Calculated properties

MACE-MPA-0 (machine-learned potential) predicts that neutral Hf_In in HfTi2In [No. 123] (32 atoms per supercell, pure elements as reference) has a formation energy of 0.7 eV.
r2SCAN meta-GGA gives CoPd2Ge7Sb [P1] a volume of 18 Å³ per atom.
DFT (PBEsol) predicts that the (100) facet of ordered Cs0.5Li0.5I [No. 71] (d_slab = 11.7 Å) has an ionization potential of 5.4 eV.
vdW-DF predicts that Pd_Sc in rock-salt scandium nitride [No. 225] (on 1 of 16 sublattice sites) (remark: doubtful: it includes the strain energy of another functional's geometry) has a substitution energy of 6.3 eV.
HSE06 hybrid DFT gives In_Sn (site 1 of 2) in MgGeSn2O6 [No. 146] (on 1 of 8 sublattice sites) a calculated widest gap near the Fermi level of 2.302 eV, a calculated gap between filled and empty levels of 0.000 eV, a net spin moment of the cell of 1 μB and a largest spin moment on one atom of 0.108 μB.
DFT (PBEsol) gives the (010) facet of AuAlS2 [No. 13] (d_slab = 7.1 Å) an electron affinity of 3.9 eV.
DFT (PBEsol) gives ordered CaAl0.5Ga3.5 [No. 21] a formation energy of -0.4 eV per atom.
HSE06 hybrid DFT gives Ni_Si (next to 2 Si and 6 Zr) in zirconium disilicide (ZrSi2) [No. 15] (on 1 of 20 sublattice sites) a density of states within about 0.4 eV of the Fermi level of 0.214 states/eV per atom.
mBEEF gives W substituting for Mo (site 1 of 3) in Mo3VS3Te5 [P1] (1 in 6) (remark: doubtful: it includes the strain energy of another functional's geometry) a substitution energy of 0.4 eV.
r2SCAN meta-GGA predicts that the (110) facet of FePt4Pd [No. 123] (d_slab = 5.8 Å) has a surface energy of 2.1 J/m².
MS1 gives neutral V_Cd (site 4 of 4) in MgCd2Te3 [No. 156] (36 atoms per supercell, pure elements as reference) (remark: doubtful: it includes the strain energy of another functional's geometry) a formation energy of 2.9 eV.
r2SCAN+D3(BJ) gives AuGaBrI3 [No. 1] (remark: doubtful) a hole mass (harmonic mean over directions) of 1.959 m_e.
BEEF-vdW gives Ni2InSnBi2 [P42/mcm] (remark: doubtful: it includes the strain energy of another functional's geometry) a formation energy of 0.0 eV per atom.
HSE06 hybrid DFT predicts that Hf_Ca in Ba2CaMg3 [No. 123] (on 1 of 4 sublattice sites) has a substitution energy of 1.5 eV.
DFT (PBEsol) predicts that Co substituting for Ni in Ag3Cu2NiSn2 [P-4m2] (1 in 4) has a substitution energy of 0.6 eV.
r2SCAN meta-GGA predicts that Pt2AgCuAl4 [Pmm2] has a density of states within about 0.4 eV of the Fermi level of 0.251 states/eV per atom.
r2SCAN+SOC predicts that LaCu4Ga6 [No. 187] has a density of states within about 0.4 eV of the Fermi level of 0.305 states/eV per atom.
vdW-DF2 predicts that the (100) facet of Sc3CAs [No. 63] (d_slab = 3.5 Å) has a work function of 2.3 eV.
r2SCAN meta-GGA predicts that a film with its surfaces parallel to the (001) planes of Pd2AuCu2 (film thickness ca. 9 Å, Miller indices {110} in the underlying tetragonal lattice, Pt substitution at the outermost Pd positions) has a density of states within about 0.2 eV of the Fermi level of 0.635 states/eV per atom.
r2SCAN+rVV10 gives Y2Zn6Ge3 [No. 189] (remark: doubtful: it includes the strain energy of another functional's geometry) a formation energy of -0.5 eV per atom.
PET-OMat-S (machine-learned potential) predicts that the (001) facet of MgIn4Ga4 [No. 139] (d_slab = 7.1 Å) has a surface energy of 0.4 J/m².
DFT (PBEsol) gives neutral Rh_La in MgLaRh4 [No. 216] (24 atoms per supercell) a density of states within about 0.4 eV of the Fermi level of 1.019 states/eV per atom.
DFT (PBEsol) predicts that potassium manganese fluoride (KMnF3) [No. 140] (remark: not the ground state) has a largest spin moment on one atom of 4.563 μB, a magnetocrystalline anisotropy (positive for an easy axis) of 0.000 meV/atom, a magnetocrystalline anisotropy per volume (positive for an easy axis) of -0.005 MJ/m³ and an orbital moment of the most magnetic element of 0.000 μB. Experiment gives KMnF3 (Pnma) an ordered moment of 4.8 μB (for Mn, 10 K, neutron powder diffraction).
MGGAC gives neutral V_Pd (6-fold site) in Ca2Pd3Sb2 [No. 12] (28 atoms per supercell) a density of states within about 0.4 eV of the Fermi level of 0.402 states/eV per atom.
DFT (PBEsol) predicts that neutral Sn_i in SnZnO2 [No. 2] (32 atoms per supercell, pure elements as reference) has a formation energy of 2.0 eV.
AM05 gives the (101) facet of scheelite-type yttrium orthovanadate (d_slab = 4.6 Å) an ionization potential of 6.7 eV.
r2SCAN meta-GGA gives the (101) facet of W3B2 [No. 127] (d_slab = 8.4 Å) a mean distance to the nearest neighbour of 2.141 Å, a distance between the film's outermost nuclei of 7.479 Å and a shortest distance between two atoms of 1.836 Å.
DFT (PBEsol) predicts that TiPt2Al [No. 123] has a density of states within about 0.4 eV of the Fermi level of 0.704 states/eV per atom.
HISS predicts that the (010) facet of Mg3Se2Te [No. 9] (d_slab = 13.0 Å) has an ionization potential of 6.9 eV.
DFT (PBEsol) predicts that the (110) facet of Ag2GeS2Se [No. 36] (d_slab = 12.0 Å) has a surface energy of 0.3 J/m².
r2SCAN+SOC predicts that Zr5Ti2N7 [No. 139] has a formation energy of -1.9 eV per atom.
PET-OMat-S (machine-learned potential) predicts that the (100) facet of ordered W0.75Mo0.25 [No. 139] (d_slab = 11.1 Å) has a surface energy of 3.1 J/m².